DFT results

r2SCAN run on Au2Co2O6Te in #12, (010) biaxial strain, ε = +3% finished: cell volume per atom = 14.4 Å³/atom
vdW-DF-cx run on pyrite-type palladium diselenide finished: cell volume per atom = 19.7 Å³/atom; vs experimental value: PdSe2 (Pbca): volume 21.20 Å³/atom (diffraction)
PET-OMat-S+D3(BJ) (machine-learned potential) run on kesterite Cu2ZnSnSe4 in I-4, +0.75% biaxial strain in the (110) plane finished: cell volume per atom = 23.1 Å³/atom; vs experimental value: unstrained Cu2ZnSnSe4 (I-42m): volume 22.93 Å³/atom (diffraction)
rev-vdW-DF2 run on tungsten(IV) selenide (WSe2) in #187, pressure: 1.5 GPa finished: cell volume per atom = 20.5 Å³/atom; vs experimental value: WSe2 (P63/mmc) at ambient pressure: volume 20.26 Å³/atom (diffraction)
SevenNet-l3i5 (machine-learned potential) run on Bi2La in #65 finished: cell volume per atom = 32.6 Å³/atom
PBEsol run on Cu3MgS2SeTe in #6 finished: cell volume per atom = 20.6 Å³/atom
r2SCAN run on CsKMoOF5 in Imm2, -2% biaxial strain in the (010) plane finished: cell volume per atom = 18.9 Å³/atom
PBEsol run on ordered Hg0.25Cd0.75Se0.5Te0.5 in #160, (10-10) biaxial strain, ε = -1% finished: cell volume per atom = 31.1 Å³/atom
PBEsol run on Nb2Ta5 in #139, (001) biaxial strain, ε = -4.5% finished: cell volume per atom = 17.0 Å³/atom
SOGGA run on SrZnSi2O6 in R-3 finished: cell volume per atom = 12.1 Å³/atom
BEEF-vdW run on ZrTa3 in Fm-3m finished: cell volume per atom = 19.3 Å³/atom
PBEsol run on BaI6K2Sn in #146, pressure: 1 GPa finished: cell volume per atom = 44.1 Å³/atom